Relaxed structures from a DFT study of Sb on Al's site in MgAl2O4 (Fd-3m)

They can include metastable forms and reference structures, such as a clean host or a free molecule. Learned potentials proposed many of the starting structures, and made any amorphous part.

A periodic cell (Al51Mg26O104Sb, charge +2), relaxed in r2SCAN:
182
Lattice="12.1271 4.0424 0 4.0424 0 12.1271 0 -12.1271 4.0424" pbc="T T T"
Mg 9.104 1.002 1.004
O 1.905 -2.135 1.91
O 9.996 -2.126 1.913
O 4.138 0.089 1.906
O 12.234 0.112 1.919
Al 2.021 -4.039 2.025
Al 8.085 -2.017 2.02
Al 6.067 -0.016 2.018
Al 12.122 2.022 2.023
O 3.932 -4.15 2.133
O 6.174 -1.914 2.129
O 7.971 -0.101 2.131
O 10.208 2.13 2.131
Mg 7.082 -5.044 3.023
Mg 3.03 -1.043 3.031
Mg 11.114 -1.009 3.038
O 6.175 -8.208 3.934
O 3.926 -5.951 3.934
O 12.012 -5.95 3.931
O 2.132 -4.154 3.944
O 10.204 -4.153 3.929
O 7.973 -1.912 3.93
O 6.175 -0.113 3.924
O 12.009 2.127 3.932
Al 8.09 -8.089 4.037
Al 2.017 -6.057 4.03
Al 10.098 -6.066 4.035
Al 4.045 -4.037 4.038
Al 12.099 -4.04 4.019
Al 6.069 -2.028 4.04
Al 8.09 -0.009 4.044
Al 10.104 2.012 4.041
O 4.139 -10.223 4.134
O 1.903 -7.986 4.13
O 1.903 0.089 4.14
O 9.994 -7.973 4.151
O 8.181 -6.175 4.154
O 5.957 -3.942 4.158
O 4.159 -2.133 4.156
O 12.24 -2.135 4.154
O 9.994 0.108 4.157
O 8.193 1.907 4.163
Mg 0.994 -11.132 5.036
Mg 5.103 -7.028 4.996
Mg 13.129 1.015 5.048
Mg 9.09 -3.029 5.051
Mg 5.1 0.953 5.1
O 9.991 -6.177 5.948
O 12.216 -3.944 5.945
Al 4.024 -10.192 5.98
O 5.916 -10.211 5.962
Al 1.936 -8.102 5.978
O 8.192 -7.968 5.951
O 1.918 -6.21 5.96
O 4.163 -3.932 5.955
O 5.956 -2.124 5.954
O 8.186 0.114 5.956
O 10 1.911 5.956
O 3.931 -8.196 6.118
Al 10.106 -8.088 6.057
Al 8.097 -6.06 6.056
Al 6.071 -4.025 6.06
Al 4.042 -2.021 6.064
Al 12.11 -2.015 6.058
Al 10.106 0 6.064
Al 8.102 2.015 6.07
Al 14.141 4.025 6.067
O 2.134 -9.992 6.178
O 12.015 -8.194 6.179
O 6.167 -5.959 6.212
O 7.974 -4.155 6.179
O 2.129 -1.918 6.173
O 10.212 -1.911 6.172
O 3.921 -0.111 6.174
O 12.026 -0.114 6.172
Mg 7.131 -9.145 7.028
Mg 2.984 -4.996 7.028
Mg 11.088 -5.055 7.069
Mg 7.082 -1.014 7.08
O 3.93 -10.052 7.974
O 2.074 -8.196 7.973
O 10.206 -8.202 7.972
O 7.997 -5.946 7.987
O 6.182 -4.131 7.988
O 3.925 -1.909 7.971
O 12.018 -1.907 7.964
O 10.218 -0.107 7.971
Al 1.935 -10.191 8.067
Sb 4.041 -8.085 8.085
Al 12.1 -8.109 8.087
Al 6.15 -5.978 8.104
Al 8.111 -4.018 8.083
Al 10.107 -2.012 8.086
Al 4.039 -0.005 8.09
Al 12.121 0.009 8.084
Al 14.143 2.029 8.088
O 6.01 -7.973 8.198
O 12.214 -6.181 8.183
O 4.155 -6.118 8.197
O 10.005 -3.925 8.198
O 8.201 -2.127 8.196
O 5.952 0.112 8.184
O 14.038 0.113 8.203
O 12.238 1.912 8.198
Mg 9.123 -7.072 9.101
Mg 5.055 -2.999 9.097
Mg 13.08 -2.982 9.143
Mg 9.097 1.009 9.089
O 12.238 -7.972 9.992
O 5.95 -6.178 9.993
O 14.044 -6.168 9.959
O 8.196 -3.933 9.992
O 10.003 -2.13 9.997
O 4.152 0.107 9.995
O 12.241 0.101 9.997
O 14.038 1.915 9.999
O 4.154 -7.973 10.052
Al 12.114 -6.067 10.114
Al 10.104 -4.038 10.113
Al 8.089 -2.021 10.105
Al 6.063 -0.003 10.103
Al 14.145 0.017 10.109
Al 12.127 2.018 10.108
O 6.167 -9.96 10.211
O 7.995 -8.183 10.225
Al 6.148 -8.068 10.193
Al 4.06 -5.977 10.191
O 10.22 -5.95 10.222
O 12.019 -4.159 10.219
O 3.947 -4.131 10.222
O 6.179 -1.907 10.218
O 14.296 -1.916 10.208
O 7.977 -0.111 10.209
O 10.216 2.126 10.214
Mg 11.122 -9.098 11.119
Mg 7.09 -5.037 11.134
Mg 11.108 -1.002 11.123
Mg 15.157 3.035 11.118
Mg 2.982 -9.142 11.174
O 7.972 -9.992 12.016
O 6.181 -8.183 12.04
O 14.254 -8.185 12.012
O 12.029 -5.952 12.016
O 3.945 -5.946 12.037
O 10.217 -4.154 12.019
O 7.977 -1.918 12.014
O 6.178 -0.11 12.017
O 14.265 -0.114 12.011
O 12.013 2.125 12.027
Al 6.067 -10.113 12.141
Al 10.113 -6.061 12.135
Al 12.121 -4.038 12.133
Al 6.064 -2.021 12.128
Al 14.144 -2.014 12.142
Al 8.086 -0.024 12.103
Al 10.111 2.014 12.112
O 4.158 -10.219 12.237
Al 8.112 -8.086 12.152
O 10.007 -7.974 12.241
O 8.199 -6.177 12.239
Al 4.041 -4.017 12.152
O 5.948 -3.932 12.239
O 14.036 -3.92 12.236
O 4.15 -2.124 12.242
O 12.241 -2.125 12.228
O 9.989 0.114 12.244
Mg 13.129 -7.082 13.147
Mg 9.097 -3.035 13.138
Mg 5.054 -7.07 13.166
O 5.948 -10.22 14.036
O 8.204 -7.972 14.045
O 10 -6.175 14.045
O 12.236 -3.925 14.033
Al 10.116 -8.087 14.148
Al 8.09 -6.057 14.147
Al 14.138 -4.04 14.149
Al 4.036 -10.112 14.151
O 3.923 -8.197 14.253
O 12.018 -8.202 14.264
O 14.253 -5.953 14.252
O 6.178 -5.949 14.262
Mg 7.073 -9.1 15.132

A periodic cell (Al51Mg26O104Sb), relaxed in r2SCAN:
182
Lattice="12.1271 4.0424 0 4.0424 0 12.1271 0 -12.1271 4.0424" pbc="T T T"
Mg 9.083 1.01 1.014
O 4.151 0.048 1.849
O 1.909 -2.118 1.923
O 9.985 -2.127 1.913
O 12.232 0.134 1.933
Al 2.022 -4.027 2.033
Al 8.082 -2.018 2.02
Al 6.06 -0.009 2.015
Al 12.119 2.03 2.037
O 3.936 -4.142 2.136
O 6.178 -1.915 2.133
O 7.968 -0.106 2.136
O 10.197 2.126 2.135
Mg 7.084 -5.043 3.036
Mg 3.032 -0.999 3.038
Mg 11.104 -0.999 3.024
O 6.184 -8.206 3.938
O 11.993 -5.957 3.904
O 3.929 -5.943 3.933
O 10.192 -4.153 3.901
O 2.133 -4.148 3.941
O 7.973 -1.913 3.931
O 6.172 -0.115 3.929
O 11.986 2.116 3.944
Al 8.09 -8.091 4.042
Al 2.013 -6.063 4.029
Al 10.095 -6.068 4.028
Al 4.044 -4.034 4.044
Al 12.086 -4.029 3.992
Al 6.064 -2.022 4.042
Al 8.078 -0.007 4.049
Al 10.085 2.007 4.044
O 4.153 -10.283 4.088
O 1.847 -7.975 4.082
O 9.996 -7.98 4.148
O 12.229 -2.109 4.137
O 8.189 -6.178 4.151
O 5.955 -3.933 4.155
O 4.154 -2.124 4.153
O 1.844 0.05 4.156
O 9.983 0.103 4.155
O 8.183 1.9 4.165
Mg 0.947 -11.179 4.992
Mg 5.066 -7.063 5.02
Mg 9.108 -3.022 5.04
Mg 13.133 1.016 5.048
Mg 5.064 0.98 5.068
O 3.825 -8.304 5.883
O 8.193 -7.971 5.948
O 10.001 -6.176 5.94
O 12.173 -3.932 5.881
O 5.956 -2.123 5.95
Al 3.974 -10.201 5.967
O 5.919 -10.215 5.958
Al 1.924 -8.154 5.962
O 1.916 -6.209 5.951
O 4.162 -3.926 5.95
Al 12.122 -2.02 6.048
O 8.187 0.108 5.959
O 9.994 1.902 5.959
O 2.057 -10.071 6.1
Al 10.095 -8.089 6.064
Al 8.097 -6.056 6.061
O 7.989 -4.146 6.145
Al 6.077 -4.031 6.064
Al 4.043 -2.021 6.063
Al 10.106 0 6.063
Al 8.09 2.019 6.08
Al 14.135 4.032 6.063
O 11.99 -8.207 6.184
O 6.173 -5.956 6.206
O 2.13 -1.919 6.176
O 10.218 -1.902 6.168
O 3.924 -0.116 6.176
O 12.025 -0.108 6.168
Mg 7.104 -9.107 7.066
Mg 11.124 -5.057 7.065
Mg 3.022 -5.021 7.059
Mg 7.079 -1.017 7.079
O 3.827 -10.271 7.872
O 1.841 -8.303 7.865
Al 1.921 -10.2 8.019
O 10.18 -8.215 7.982
O 8.042 -5.894 7.97
O 6.246 -4.088 7.97
O 3.931 -1.918 7.974
O 12.028 -1.899 7.962
O 10.228 -0.103 7.972
Sb 4.039 -8.078 8.081
Al 12.077 -8.12 8.107
Al 8.137 -4.007 8.062
Al 10.127 -2.007 8.083
Al 4.041 -0.009 8.084
Al 12.134 0.007 8.078
Al 14.147 2.023 8.085
O 12.168 -6.236 8.199
Al 6.163 -5.966 8.152
O 10.032 -3.913 8.188
O 8.227 -2.116 8.183
O 5.952 0.105 8.187
O 14.04 0.116 8.198
O 12.239 1.913 8.196
O 6.233 -7.87 8.303
O 4.265 -5.877 8.304
Mg 9.088 -7.071 9.104
Mg 5.052 -3.046 9.088
Mg 13.107 -3.02 9.104
Mg 9.107 0.999 9.103
O 12.224 -7.983 10.023
O 14.038 -6.171 9.964
O 8.223 -3.921 9.986
O 10.016 -2.126 9.992
O 4.148 0.099 9.991
O 12.244 0.105 9.992
O 14.033 1.915 9.994
O 6.029 -6.102 10.071
Al 12.115 -6.072 10.108
Al 10.117 -4.039 10.105
Al 8.093 -2.03 10.09
Al 6.062 -0.016 10.095
Al 14.153 0.009 10.112
Al 12.13 2.017 10.107
O 6.169 -9.962 10.22
Al 6.16 -8.018 10.207
Al 4.112 -5.966 10.202
O 10.211 -5.952 10.229
O 12.018 -4.157 10.221
O 6.176 -1.925 10.204
O 14.294 -1.912 10.211
O 7.98 -0.135 10.194
O 10.227 2.126 10.214
O 8.037 -8.196 10.287
O 4.258 -7.87 10.275
O 3.933 -4.087 10.282
Mg 3.02 -9.107 11.149
Mg 11.104 -9.106 11.129
Mg 11.129 -1.01 11.113
Mg 15.153 3.025 11.111
Mg 7.138 -4.992 11.178
O 7.983 -10.018 12.033
O 14.257 -8.194 12.014
O 12.023 -5.95 12.019
O 10.216 -4.148 12.021
O 7.981 -1.937 11.996
O 6.174 -0.132 11.995
O 14.237 -0.103 12.023
O 12.015 2.127 12.021
Al 6.072 -10.108 12.141
O 6.235 -8.195 12.087
Al 10.116 -6.061 12.142
O 3.932 -5.889 12.08
Al 12.121 -4.038 12.127
Al 6.064 -2.022 12.127
Al 14.15 -2.011 12.134
Al 8.099 -0.042 12.087
Al 10.105 2.01 12.119
O 4.156 -10.227 12.237
Al 8.124 -8.098 12.177
Al 4.028 -4 12.168
O 14.029 -3.923 12.23
O 12.24 -2.128 12.232
O 10.018 0.101 12.232
O 10.019 -7.975 12.268
O 8.219 -6.171 12.266
O 5.953 -3.911 12.26
O 4.147 -2.106 12.259
Mg 5.056 -7.067 13.137
Mg 13.128 -7.085 13.133
Mg 9.102 -3.026 13.144
O 5.949 -10.231 14.043
O 12.229 -3.928 14.031
Al 4.033 -10.113 14.137
O 8.216 -7.975 14.072
O 10.01 -6.17 14.058
Al 14.132 -4.045 14.13
O 3.91 -8.195 14.225
Al 10.122 -8.083 14.166
Al 8.094 -6.057 14.16
O 14.244 -5.958 14.239
O 12.025 -8.2 14.265
O 6.178 -5.939 14.255
Mg 7.071 -9.103 15.162

A periodic cell (Al51Mg26O104Sb, charge -2), relaxed in r2SCAN:
182
Lattice="12.1271 4.0424 0 4.0424 0 12.1271 0 -12.1271 4.0424" pbc="T T T"
Mg 9.042 1.036 1.037
O 4.207 -0.078 1.693
O 9.994 -2.135 1.929
O 1.937 -2.068 1.964
Al 8.093 -2.021 2.029
Al 6.066 -0.025 1.982
O 12.242 0.171 1.984
Al 2.043 -3.986 2.068
O 6.202 -1.925 2.13
O 7.965 -0.114 2.141
O 10.175 2.13 2.149
Al 12.136 2.061 2.085
O 3.951 -4.136 2.152
Mg 7.086 -5.034 3.047
Mg 11.101 -0.985 3.033
Mg 3.085 -0.814 3.1
O 11.986 -5.972 3.881
O 10.206 -4.16 3.887
O 7.971 -1.904 3.935
O 6.154 -0.1 3.923
O 4.16 -10.33 4.038
O 6.163 -8.2 3.951
Al 8.074 -8.09 4.047
Al 2.021 -6.065 4.04
Al 10.095 -6.078 4.019
O 3.939 -5.951 3.953
O 2.142 -4.146 3.955
Al 12.099 -4.037 3.985
Al 6.049 -1.998 4.041
Al 10.043 2.002 4.047
O 11.926 2.096 3.977
O 1.851 -7.976 4.07
O 9.99 -7.994 4.143
O 8.193 -6.188 4.14
Al 4.047 -4.026 4.069
O 5.958 -3.915 4.145
O 12.231 -2.108 4.126
Al 8.042 0 4.059
O 4.143 -2.113 4.151
O 1.688 -0.067 4.224
O 9.954 0.101 4.157
O 8.147 1.909 4.168
Mg 0.903 -11.245 4.948
Mg 9.145 -3 5.013
Mg 13.149 1.033 5.049
Mg 5.026 -7.092 5.1
Al 3.93 -10.307 5.945
O 5.914 -10.252 5.939
O 3.818 -8.443 5.867
O 1.92 -6.226 5.941
O 10.005 -6.189 5.929
O 12.174 -3.933 5.866
O 5.959 -2.11 5.928
O 1.975 -10.108 6.013
Al 1.937 -8.205 5.967
O 8.169 -7.977 5.953
Al 6.107 -4.01 6.049
O 4.167 -3.932 5.959
Al 12.15 -2.021 6.04
O 8.181 0.107 5.97
O 9.97 1.898 5.967
Al 10.07 -8.096 6.071
Al 8.097 -6.048 6.056
O 8.047 -4.146 6.081
Al 4.044 -2.02 6.064
Al 10.108 0.002 6.064
Al 14.107 4.013 6.08
O 11.952 -8.202 6.214
O 6.187 -5.918 6.202
O 2.129 -1.928 6.2
O 10.245 -1.894 6.162
O 3.92 -0.107 6.17
O 12.034 -0.104 6.158
Mg 7.015 -9.073 7.104
Mg 3.122 -5.156 7.149
Mg 11.155 -5.079 7.051
Mg 7.067 -1.03 7.08
O 3.617 -10.852 7.662
O 1.82 -8.444 7.851
O 8.089 -5.854 7.948
O 6.4 -3.972 7.904
Al 1.903 -10.305 7.983
O 10.128 -8.221 8.001
Al 8.213 -3.983 8.009
O 3.944 -1.926 7.977
O 12.068 -1.906 7.961
O 10.261 -0.098 7.971
Sb 4.042 -8.082 8.09
Al 10.173 -1.999 8.082
Al 4.04 -0.015 8.06
Al 12.173 0.002 8.07
Al 14.167 2.001 8.088
Al 12.001 -8.14 8.163
O 12.124 -6.271 8.224
Al 6.185 -5.862 8.189
O 10.086 -3.904 8.17
O 8.29 -2.092 8.152
O 5.946 0.107 8.174
O 14.06 0.103 8.205
O 12.244 1.907 8.194
O 6.263 -7.725 8.32
O 4.471 -5.316 8.508
Mg 4.965 -11.01 9.023
Mg 5.003 -3.225 9.028
Mg 9.061 -7.044 9.12
Mg 13.2 -3.05 9.067
Mg 9.115 0.988 9.095
O 14.028 -6.206 9.97
O 8.263 -3.922 9.957
Al 8.079 -2.057 10.045
O 10.041 -2.127 9.98
O 4.138 0.096 9.977
O 12.25 0.117 9.988
O 14.013 1.929 9.999
Al 8.065 -10.104 10.131
O 12.168 -7.978 10.091
Al 12.118 -6.076 10.115
Al 10.145 -4.027 10.1
O 7.974 -0.166 10.145
Al 6.045 -0.056 10.062
Al 14.149 0.028 10.147
Al 12.121 2.024 10.099
O 6.168 -9.941 10.23
Al 6.151 -7.96 10.207
O 6.116 -6.058 10.158
Al 4.159 -5.858 10.226
O 10.21 -5.935 10.243
O 12.046 -4.147 10.218
O 6.152 -1.971 10.162
O 14.301 -1.872 10.233
O 10.222 2.139 10.2
O 8.041 -8.191 10.305
O 4.273 -7.722 10.314
O 3.881 -3.96 10.436
Mg 3.062 -9.075 11.073
Mg 11.173 -1.033 11.091
Mg 15.163 3.003 11.104
Mg 11.07 -9.124 11.159
Mg 7.186 -4.921 11.225
O 7.984 -1.98 11.934
O 6.176 -0.154 11.949
O 7.985 -10.016 12.045
O 14.256 -8.209 12.025
O 12.022 -5.936 12.032
O 10.225 -4.131 12.028
Al 8.13 -0.081 12.012
O 12.004 2.141 12.012
Al 6.067 -10.103 12.132
O 6.239 -8.191 12.104
O 3.928 -5.834 12.135
Al 12.141 -4.034 12.124
Al 6.067 -2.018 12.129
Al 14.162 -1.997 12.143
O 14.189 -0.091 12.085
Al 10.095 2 12.113
O 4.149 -10.218 12.219
Al 8.116 -8.087 12.186
Al 10.12 -6.047 12.153
Al 4.002 -3.957 12.244
O 14.052 -3.924 12.221
O 12.253 -2.138 12.244
O 10.069 0.095 12.171
O 10.009 -7.965 12.284
O 8.23 -6.152 12.291
O 5.955 -3.885 12.308
O 4.146 -2.059 12.324
Mg 13.129 -7.09 13.125
Mg 5.063 -7.046 13.132
Mg 9.095 -3.001 13.151
O 5.944 -10.244 14.032
O 12.245 -3.934 14.033
Al 4.034 -10.118 14.116
O 8.21 -7.968 14.084
O 10.013 -6.162 14.07
Al 14.147 -4.051 14.118
O 3.921 -8.198 14.215
Al 10.111 -8.072 14.18
Al 8.096 -6.048 14.182
O 14.244 -5.962 14.229
O 12.013 -8.19 14.266
O 6.185 -5.924 14.267
Mg 7.066 -9.122 15.165

A periodic cell (Al51Mg26O104Sb, charge -1, atomic moments summing to 0.6 μB), relaxed in r2SCAN:
182
Lattice="12.1271 4.0424 0 4.0424 0 12.1271 0 -12.1271 4.0424" pbc="T T T"
Mg 9.062 1.022 1.025
O 4.17 -0.015 1.772
O 1.921 -2.095 1.944
O 9.987 -2.131 1.92
Al 2.031 -4.009 2.05
Al 8.086 -2.02 2.023
Al 6.06 -0.018 2
O 12.235 0.152 1.958
O 3.943 -4.141 2.145
O 6.188 -1.921 2.132
O 7.965 -0.111 2.138
Al 12.123 2.044 2.06
O 10.184 2.126 2.142
Mg 7.085 -5.04 3.041
Mg 11.102 -0.993 3.028
Mg 3.051 -0.927 3.062
O 6.173 -8.204 3.945
O 11.986 -5.963 3.89
O 3.934 -5.947 3.944
O 10.197 -4.157 3.894
O 2.137 -4.149 3.948
O 7.971 -1.91 3.932
O 6.162 -0.111 3.927
Al 8.082 -8.091 4.043
Al 2.017 -6.066 4.035
Al 10.093 -6.073 4.022
Al 12.091 -4.033 3.989
Al 6.057 -2.013 4.042
Al 10.062 2.003 4.045
O 11.955 2.104 3.96
O 4.156 -10.311 4.059
O 1.848 -7.976 4.076
O 9.992 -7.987 4.146
O 8.19 -6.183 4.146
Al 4.046 -4.031 4.056
O 12.23 -2.108 4.132
Al 8.06 -0.005 4.052
O 5.956 -3.925 4.151
O 4.148 -2.119 4.152
O 1.765 -0.009 4.181
O 9.968 0.101 4.156
O 8.163 1.902 4.164
Mg 0.916 -11.216 4.962
Mg 9.126 -3.011 5.027
Mg 5.019 1.036 5.029
Mg 13.139 1.022 5.049
Mg 5.045 -7.081 5.06
O 5.917 -10.237 5.948
O 3.822 -8.386 5.868
O 1.919 -6.218 5.947
O 10.002 -6.182 5.933
O 12.172 -3.932 5.874
O 5.956 -2.119 5.941
Al 3.943 -10.257 5.952
O 2.001 -10.094 6.045
Al 1.93 -8.184 5.965
O 8.18 -7.975 5.95
O 4.163 -3.928 5.955
Al 12.136 -2.021 6.045
O 8.183 0.107 5.963
O 9.981 1.898 5.962
Al 10.08 -8.094 6.067
Al 8.096 -6.052 6.06
O 8.015 -4.143 6.115
Al 6.092 -4.023 6.059
Al 4.043 -2.021 6.064
Al 10.106 0 6.064
Al 14.121 4.022 6.068
O 11.968 -8.207 6.197
O 6.18 -5.935 6.202
O 2.129 -1.924 6.186
O 10.231 -1.898 6.165
O 3.922 -0.115 6.172
O 12.029 -0.107 6.164
Mg 7.059 -9.089 7.085
Mg 3.066 -5.079 7.098
Mg 11.138 -5.069 7.058
Mg 7.073 -1.023 7.078
O 3.712 -10.543 7.758
O 1.826 -8.384 7.861
O 6.321 -4.032 7.945
Al 1.907 -10.256 7.993
O 10.154 -8.22 7.99
O 8.071 -5.87 7.958
Al 8.174 -3.994 8.036
O 3.937 -1.924 7.975
O 12.05 -1.902 7.963
O 10.245 -0.1 7.971
Sb 4.041 -8.082 8.082
Al 12.039 -8.133 8.133
Al 10.15 -2.003 8.082
Al 4.039 -0.012 8.071
Al 12.153 0.005 8.075
Al 14.155 2.013 8.085
O 12.142 -6.258 8.211
Al 6.179 -5.913 8.177
O 10.059 -3.907 8.179
O 8.258 -2.104 8.167
O 5.947 0.106 8.179
O 14.05 0.111 8.2
O 12.241 1.91 8.194
O 6.258 -7.785 8.308
O 4.375 -5.621 8.414
Mg 9.074 -7.059 9.111
Mg 5.034 -3.118 9.065
Mg 13.153 -3.038 9.085
Mg 9.11 0.993 9.099
O 14.032 -6.192 9.967
O 8.244 -3.92 9.972
O 10.029 -2.126 9.985
O 4.141 0.098 9.983
O 12.248 0.11 9.989
O 14.024 1.921 9.995
Al 8.075 -10.105 10.124
O 12.197 -7.984 10.054
O 6.084 -6.076 10.125
Al 12.115 -6.075 10.109
Al 10.132 -4.034 10.102
Al 8.089 -2.043 10.068
Al 6.054 -0.035 10.078
Al 14.152 0.018 10.128
Al 12.126 2.02 10.103
O 6.166 -9.951 10.222
Al 6.153 -7.986 10.204
Al 4.141 -5.912 10.218
O 10.21 -5.945 10.236
O 12.033 -4.153 10.219
O 6.164 -1.948 10.183
O 14.295 -1.89 10.222
O 7.976 -0.152 10.17
O 10.225 2.13 10.207
O 8.039 -8.195 10.295
O 4.262 -7.783 10.3
O 3.914 -4.027 10.357
Mg 3.04 -9.089 11.109
Mg 11.086 -9.116 11.142
Mg 11.15 -1.022 11.102
Mg 15.155 3.015 11.107
Mg 7.169 -4.954 11.208
O 7.982 -10.02 12.037
O 14.256 -8.202 12.018
O 12.021 -5.945 12.023
O 10.219 -4.141 12.023
O 7.981 -1.959 11.965
O 6.174 -0.146 11.971
O 12.008 2.132 12.016
Al 6.067 -10.104 12.135
O 6.236 -8.194 12.093
Al 10.118 -6.055 12.147
O 3.929 -5.859 12.111
Al 12.13 -4.037 12.126
Al 6.064 -2.022 12.127
Al 14.156 -2.004 12.138
Al 8.113 -0.064 12.051
O 14.214 -0.095 12.05
Al 10.098 2.004 12.117
O 4.15 -10.223 12.225
Al 8.12 -8.095 12.181
Al 4.014 -3.978 12.204
O 14.039 -3.923 12.224
O 12.246 -2.132 12.238
O 10.04 0.094 12.204
O 10.014 -7.971 12.275
O 8.225 -6.165 12.28
O 5.954 -3.897 12.284
O 4.146 -2.084 12.29
Mg 5.059 -7.057 13.133
Mg 13.127 -7.087 13.128
Mg 9.1 -3.016 13.148
O 5.945 -10.238 14.036
O 12.236 -3.931 14.032
Al 4.032 -10.114 14.125
O 8.211 -7.975 14.077
O 10.012 -6.168 14.064
Al 14.139 -4.048 14.123
O 3.915 -8.195 14.219
Al 10.115 -8.08 14.173
Al 8.095 -6.057 14.171
O 14.242 -5.959 14.233
O 12.018 -8.196 14.264
O 6.181 -5.932 14.261
Mg 7.067 -9.114 15.164

A periodic cell (Al51Mg26O104Sb, charge +1, atomic moments summing to 0.9 μB), relaxed in r2SCAN:
182
Lattice="12.1271 4.0424 0 4.0424 0 12.1271 0 -12.1271 4.0424" pbc="T T T"
Mg 9.094 1.005 1.009
O 1.907 -2.127 1.916
O 9.992 -2.127 1.912
O 4.144 0.07 1.878
O 12.233 0.122 1.925
Al 2.022 -4.033 2.028
Al 8.084 -2.017 2.019
Al 6.063 -0.011 2.017
Al 12.121 2.026 2.029
O 3.935 -4.145 2.134
O 6.176 -1.914 2.13
O 7.97 -0.103 2.132
O 10.203 2.128 2.132
Mg 7.083 -5.043 3.029
Mg 3.03 -1.023 3.033
Mg 11.11 -1.004 3.031
O 6.18 -8.206 3.935
O 12.003 -5.954 3.917
O 3.928 -5.946 3.933
O 2.133 -4.151 3.942
O 10.199 -4.152 3.915
O 7.974 -1.912 3.93
O 6.174 -0.114 3.927
O 11.998 2.122 3.937
Al 8.09 -8.09 4.039
Al 2.016 -6.06 4.03
Al 10.096 -6.066 4.031
Al 4.044 -4.035 4.04
Al 12.094 -4.036 4.007
Al 6.067 -2.025 4.04
Al 8.085 -0.008 4.046
Al 10.095 2.01 4.042
O 4.145 -10.25 4.113
O 1.877 -7.981 4.107
O 9.995 -7.976 4.149
O 12.235 -2.123 4.145
O 1.873 0.07 4.147
O 8.185 -6.176 4.152
O 5.957 -3.937 4.157
O 4.157 -2.129 4.154
O 9.99 0.105 4.156
O 8.19 1.903 4.164
Mg 0.972 -11.153 5.015
Mg 5.086 -7.044 5.007
Mg 9.098 -3.026 5.046
Mg 13.131 1.015 5.048
Mg 5.083 0.965 5.085
O 8.194 -7.97 5.948
O 9.995 -6.177 5.943
O 12.196 -3.938 5.915
Al 4 -10.195 5.975
O 5.918 -10.212 5.96
O 3.876 -8.25 5.999
Al 1.932 -8.126 5.972
O 1.916 -6.208 5.954
O 4.162 -3.928 5.952
O 5.956 -2.123 5.952
O 8.187 0.111 5.957
O 9.997 1.907 5.957
O 2.094 -10.031 6.138
Al 10.101 -8.089 6.06
Al 8.096 -6.058 6.058
Al 6.073 -4.029 6.063
Al 4.043 -2.021 6.064
Al 12.116 -2.018 6.053
Al 10.106 0 6.063
Al 8.096 2.017 6.075
Al 14.138 4.029 6.064
O 12.003 -8.2 6.18
O 6.171 -5.957 6.208
O 7.981 -4.15 6.164
O 2.129 -1.919 6.175
O 10.215 -1.907 6.17
O 3.923 -0.114 6.175
O 12.025 -0.111 6.17
Mg 7.119 -9.127 7.045
Mg 3.002 -5.007 7.042
Mg 11.103 -5.057 7.066
Mg 7.081 -1.015 7.079
O 3.875 -10.17 7.92
O 1.956 -8.25 7.918
Al 1.93 -10.194 8.043
O 10.194 -8.208 7.976
O 8.018 -5.921 7.979
O 6.211 -4.112 7.98
O 3.928 -1.913 7.973
O 12.022 -1.903 7.963
O 10.222 -0.105 7.971
Sb 4.042 -8.084 8.085
Al 12.09 -8.113 8.095
Al 6.155 -5.975 8.127
Al 8.122 -4.014 8.074
Al 10.116 -2.01 8.084
Al 4.04 -0.007 8.087
Al 12.127 0.008 8.081
Al 14.145 2.026 8.087
O 12.193 -6.206 8.19
O 10.017 -3.92 8.193
O 8.213 -2.122 8.19
O 5.952 0.108 8.185
O 14.038 0.115 8.2
O 12.238 1.912 8.197
O 6.128 -7.919 8.253
O 4.21 -5.999 8.25
Mg 9.108 -7.071 9.103
Mg 5.055 -3.018 9.094
Mg 13.092 -2.999 9.125
Mg 9.102 1.005 9.096
O 12.231 -7.977 10.006
O 14.041 -6.17 9.961
O 5.991 -6.139 10.032
O 8.209 -3.926 9.99
O 10.009 -2.127 9.994
O 4.15 0.103 9.993
O 12.243 0.103 9.994
O 14.036 1.915 9.997
Al 12.116 -6.069 10.11
Al 10.111 -4.038 10.109
Al 8.092 -2.025 10.098
Al 6.063 -0.009 10.099
Al 14.149 0.012 10.11
Al 12.128 2.017 10.107
O 6.168 -9.961 10.215
Al 6.153 -8.044 10.198
O 4.209 -7.919 10.171
Al 4.085 -5.974 10.195
O 10.217 -5.95 10.226
O 12.017 -4.157 10.221
O 3.941 -4.111 10.249
O 6.178 -1.915 10.212
O 14.295 -1.915 10.209
O 7.978 -0.122 10.202
O 10.221 2.126 10.214
O 8.016 -8.189 10.255
Mg 11.113 -9.101 11.123
Mg 11.118 -1.005 11.118
Mg 15.155 3.03 11.114
Mg 2.999 -9.126 11.163
Mg 7.113 -5.016 11.154
O 7.977 -10.004 12.024
O 14.255 -8.19 12.012
O 12.026 -5.951 12.017
O 10.217 -4.151 12.02
O 7.979 -1.926 12.006
O 6.176 -0.12 12.006
O 14.252 -0.108 12.016
O 12.014 2.125 12.024
Al 6.069 -10.11 12.14
O 6.208 -8.189 12.063
Al 10.115 -6.061 12.138
O 3.94 -5.919 12.057
Al 12.122 -4.037 12.129
Al 6.064 -2.021 12.128
Al 14.147 -2.013 12.137
Al 8.092 -0.031 12.096
Al 10.108 2.013 12.117
O 4.157 -10.224 12.237
Al 8.118 -8.091 12.163
Al 4.036 -4.011 12.158
O 5.951 -3.922 12.248
O 14.032 -3.922 12.234
O 4.149 -2.116 12.249
O 12.24 -2.126 12.23
O 10.003 0.109 12.238
O 10.013 -7.975 12.254
O 8.209 -6.173 12.252
Mg 13.129 -7.084 13.14
Mg 9.099 -3.03 13.14
Mg 5.056 -7.068 13.153
O 5.949 -10.225 14.039
O 12.233 -3.925 14.032
Al 4.035 -10.113 14.144
O 8.21 -7.973 14.058
O 10.005 -6.172 14.051
Al 14.136 -4.042 14.139
O 3.917 -8.196 14.239
Al 10.119 -8.086 14.157
Al 8.092 -6.057 14.153
O 14.249 -5.955 14.245
O 12.022 -8.202 14.264
O 6.178 -5.944 14.258
Mg 7.072 -9.101 15.144
